Computed values

Formula; Space group; Case; measured; Method; Remark; Result
(100) HfO6Sr2Ti surface; I4/m; d_slab = 8.5 Å; -; PBE; -; electron affinity 3.05 eV
B6CsH6K; F-43m; -; -; PBEsol; -; "density 2.124 g/cm³; mean distance to the nearest neighbour 1.504 Å; lattice constant a 9.125 Å; mean distance from K to its 24 nearest neighbours 3.313 Å; mean distance from Cs to its 24 nearest neighbours 3.313 Å"
NiPt; C2/m; (100) surface, 4.4 Å film; -; PBEsol; doubtful: it includes the strain energy of another functional's geometry; surface energy 2.35 J/m²
gamma-indium monoselenide; R3m; Si atom occupying an In lattice site (site 1 of 2), 1 in every 14 substituted; -; PBE+D3(BJ); -; substitution energy 1.63 eV
marcasite FeS2; Pnnm; Co substituting for Fe, 1 in 8; -; LDA; doubtful; "net spin moment of the cell 0.183 μB; largest spin moment on one atom 0.085 μB"
iron; -; (110)-cut slab, about 11 Å thick, with rhodium in place of the outermost iron; -; PBEsol; doubtful; magnetic moment 0.38 μB per atom
ordered Sn0.75Ge0.25Se2; P2/m; -; -; HSE06@PBE; -; calculated smallest direct gap 0.860 eV
MoSi8Ti2W; C222; -; -; PET-OMAD-S (machine-learned potential); -; volume 13.5 Å³ per atom
(101) Ni2S2Tl surface; I4/mmm; d_slab = 3.6 Å; -; PBEsol; -; surface energy 0.46 J/m²
carbon; -; ultrathin sheet, in-plane strain εxx = εyy = +2%; -; HSE06; doubtful; work function 4.44 eV
rock-salt scandium mononitride; -; neutral N self-interstitial, Sc-rich environment, 32 atoms per supercell; -; SevenNet-l3i5 (machine-learned potential); -; formation energy 7.27 eV
ordered Sc0.5Al0.5N; R-3m; -; -; PET-MAD-S 1.6 (machine-learned potential); -; volume 9.7 Å³ per atom
ordered Sn0.25Si0.25Ge0.5; Pm; Al atom occupying a Si lattice site (site 1 of 3), 1 in every 6 substituted; -; vdW-DF-C09; doubtful: it includes the strain energy of another functional's geometry; substitution energy 0.00 eV
Ba2LiO6Os; Fm-3m; Sr atom occupying a Ba lattice site, 25% Sr-doped; -; r2SCAN; doubtful; "density of states within about 0.4 eV of the Fermi level 0.320 states/eV per atom; spin polarisation near the Fermi level 79.94 %"
(100) Al2InP3 surface; I-4m2; d_slab = 5.9 Å; -; optB88-vdW; -; electron affinity 5.21 eV
W2S3Se; P3m1; neutral S-on-W antisite (next to 6 S), 24-atom cell, from the pure elements; -; r²SCAN+D3(BJ); -; formation energy 6.66 eV
SrTe2; Pa-3; (001) surface, 11.9 Å film; -; PBE; -; electron affinity 3.43 eV
InN4ScY2; R3m; neutral In vacancy defect, vs. pure elements, 32 atoms/cell; -; LDA; doubtful: it includes the strain energy of another functional's geometry; formation energy 5.55 eV
2H-CuInO2; P63/mmc; Co substituting for In, 1 in 8; -; PBEsol+U; -; "calculated widest gap near the Fermi level 0.524 eV; calculated gap between filled and empty levels 0.524 eV"
CoNiSi2; -; (110) film, about 9 Å thick ({110} on the underlying tetragonal axes), with Au for the outermost Co; -; PBE; -; "mean distance to the nearest neighbour 2.325 Å; height between the outermost atoms 8.006 Å; distance from a replaced site to the nearest atom of the rest of the film 2.394 Å"
beta-gallium(II) selenide; P6_3/mmc; In atom occupying a Ga lattice site, 1 in every 16 substituted; undoped GaSe (P63/mmc): band gap = 2.0 eV; HSE06@PBE; doubtful; calculated widest gap near the Fermi level 1.563 eV
Al3NiPt; P3m1; -; -; r2SCAN; -; formation energy -0.86 eV per atom
Cl6Cs5K; C2/m; -; -; LDA; -; volume 30.4 Å³ per atom
YVAl6; I4mm; (100) surface, 6.0 Å film; -; PBEsol; -; "mean distance to the nearest neighbour 2.731 Å; distance between the film's outermost nuclei 4.498 Å; shortest distance between two atoms 2.607 Å"
InN3ScY; I4mm; -; -; HSEsol; -; "calculated widest gap near the Fermi level 1.641 eV; calculated gap between filled and empty levels 1.641 eV"
FePS3; C2/m; sheet, 2 layers; -; rev-vdW-DF2; -; cleavage energy 0.33 J/m²
O4TiW; Cmmm; -; -; PBEsol; -; volume 10.8 Å³ per atom
Mo3Se6Te2W; P3m1; -; -; r2SCAN; -; "calculated widest gap near the Fermi level 0.812 eV; calculated gap between filled and empty levels 0.812 eV"
BAs; Fmm2; -; BAs (zinc blende, F-43m): smallest direct gap = 4.12 eV (300 K, spectroscopic ellipsometry); PBE; doubtful: the gap is so narrow that the bands may be crossed or inverted; calculated smallest direct gap 0.653 eV
(010) ordered NbW0.5Mo1.5 surface; Cmm2; d_slab = 4.5 Å; -; PBEsol; -; surface energy 2.90 J/m²
TaWO4; Cmmm; (100) surface, 7.0 Å film; -; PBE; -; work function 4.74 eV
AuGa; -; (001)-cut slab, ~13 Å thick; -; RPBE; -; density of states within about 0.2 eV of the Fermi level 0.343 states/eV per atom